Calculated properties

## O₂₅P₆Sr₁₀ (#143), neutral point defect V_O, oxygen chemical potential at its upper limit
DFT (r2SCAN) results
formation enthalpy: 4.7 eV

## lanthanum telluride (LaTe₂) (#12)
DFT (r2SCAN) results
total magnetic moment per atom: 0.0 μB per atom

## B2 ScCu (Pm-3m)
r2SCAN+rVV10 results
volumetric mass density: 5.37 g/cm^3
energy relative to the most stable decomposition products: -36 meV atom⁻¹
cohesive energy per atom: 4.44 eV atom⁻¹
N(E_F): 0.61 per eV per atom

## AgBi₁₅Ge₁₆Te₄₈ (#5)
r2SCAN+rVV10 results
remark: the magnetic order is undecided
largest local moment: 0.13 Bohr magnetons
μ_0M_s: 0.00 T
magnitude of the spin polarization at the Fermi level: 10 %

## indium aluminum nitride (InAlN₂) (#33), point defect Cuᵢ
r2SCAN, against HSE06's band edges results
trap depth of the deepest defect level, relative to the nearest band edge: 0.45 eV

## Yb2Ti2O7 (Fd-3m)
DFT (r2SCAN) results
volumetric mass density: 7.32 g/cm^3
energy relative to the most stable decomposition products: -14 meV atom⁻¹
cohesive energy per atom: 6.47 eV atom⁻¹
experimental value: density = 7310 kg/m³

## Ag₁₆Al₁₅GaSe₂₄Te₈ (#1)
HSEsol results
computed energy gap including spin-orbit interaction: 1.96 eV
volumetric mass density: 5.24 g/cm^3
energy relative to the most stable decomposition products: 17 meV atom⁻¹

## double perovskite Ba₂CaMoO₆
r2SCAN+rVV10 results
total magnetic moment per atom: 0.0 μB per atom

## HgCd₂ intermetallic (#139)
r2SCAN+rVV10, for its lowest face results
surface energy: 0.52 J m⁻²
workfunction ϕ: 3.99 eV

## GeS₃Si (#14)
hybrid DFT (HSE06) results
computed bandgap: 3.1 eV

## tantalum zinc nitride (Ta₃Zn₂N) (#213), neutral point defect V_N
DFT (r2SCAN) results
ΔM_tot per vacancy: 0.00 Bohr magnetons

## Ca23ZnSn4O32 (Cmmm)
DFT-PBEsol results
volume per atom: 14 A^3/atom

## Y3As2Te (P-3m1)
DFT (r2SCAN) results
volumetric mass density: 5.75 g/cm^3
energy relative to the most stable decomposition products: 1 meV atom⁻¹
cohesive energy per atom: 5.19 eV atom⁻¹
N(E_F): 0.23 per eV per atom

## N₄O₃Si₃Y₂ (#4)
DFT (r2SCAN) results
volumetric mass density: 4.28 g/cm^3
energy relative to the most stable decomposition products: 1 meV atom⁻¹
cohesive energy per atom: 6.52 eV atom⁻¹

## LiZn₃Ga intermetallic (#63)
a learned potential, on slabs that it relaxed and DFT didn't results
Wulff-averaged surface energy from slabs optimized by a machine learning interatomic potential without DFT relaxation: 0.92 J m⁻²
surface area share of the dominant form in the equilibrium morphology (slabs relaxed by ML potential, not DFT): 29 %
flatness of the Wulff polyhedron based on surface slabs relaxed only with a machine-learned force field: 1.235
elongation of the equilibrium crystal shape from slabs relaxed with a machine-learned potential rather than DFT: 1.04
Wulff particle sphericity Ψ (surface slabs relaxed by a machine-learning force field, not DFT): 0.95

## CuC₃N₇H₂ (#14)
r2SCAN+rVV10 results
heat of formation: 0.1 eV atom⁻¹

## magnesium gold indium telluride (Mg₂AuInTe₄) (#121)
r2SCAN+rVV10 results
volumetric mass density: 5.47 g/cm^3
energy relative to the most stable decomposition products: 43 meV atom⁻¹
cohesive energy per atom: 3.11 eV atom⁻¹

## NSi₃V₅(213̄2) surface (#193)
DFT (r2SCAN) results
surface energy γ: 2.5 J m⁻²

## delafossite CuRhO2 (R-3m)
DFT (r2SCAN) results
computed bandgap: 1.0 eV
experimental value: optical gap = 1.9 eV (roughly, at an unstated temperature, by diffuse reflectance, on a powder)

## B20 SiTc
DFT (r2SCAN) results
volume per atom: 13 A^3/atom

## Cu16Cd8Sn7SiTe32 (I-42m)
r2SCAN+rVV10 results
volume per atom: 30 A^3/atom

## Ba4TiAs4 (P-43n)
r2SCAN+rVV10 results
volume per atom: 34 A^3/atom
experimental value: volume = 33.94 Å³/atom (diffraction)

## COSr (#107)
DFT (r2SCAN) results
largest local moment: 0.30 Bohr magnetons
μ_0M_s: 0.00 T
energy gain of the FM state over the most stable alternative spin configuration: -82.8 meV per magnetic atom

## BF₅Mg (#15)
a fit to the RPA's screening (on r2SCAN's bands) results
inverse screening length: 1.49 Å⁻¹

## NTe₃Y₃ (#14)
DFT (r2SCAN) results
volumetric mass density: 5.51 g/cm^3
energy relative to the most stable decomposition products: 3 meV atom⁻¹
cohesive energy per atom: 5.20 eV atom⁻¹

## magnesium indium sulfide (Mg₂In₂S₅) (#164)
r2SCAN+rVV10 results
total magnetic moment per atom: 0.0 μB per atom

## thortveitite-type As₂Mg₂O₇
an optimally tuned hybrid with spin-orbit coupling results
computed bandgap: 7.1 eV

## lanthanum yttrium tantalum nitride (LaY₇Ta₂₄N₄₈) (#8)
r2SCANh results
computed bandgap: 1.4 eV

## PrTeI (Pmmn), interstitial H
the study of a defect (r2SCAN+rVV10, against HSE06's band edges) results
ΔE_f of the defect at midgap under optimal growth conditions for its formation: 1.68 eV

## TaCu₂ intermetallic (#191)
DFT (r2SCAN) results
B_0: 192 GPa

## cobalt zinc silicide (Co₂ZnSi) (#225)
DFT-PBEsol results
total magnetic moment per atom: 0.0 μB per atom

## barium palladium antimonide (BaPd₂Sb₂) (#139), (105)-oriented surface
r2SCAN+rVV10 results
work function φ: 3.3 eV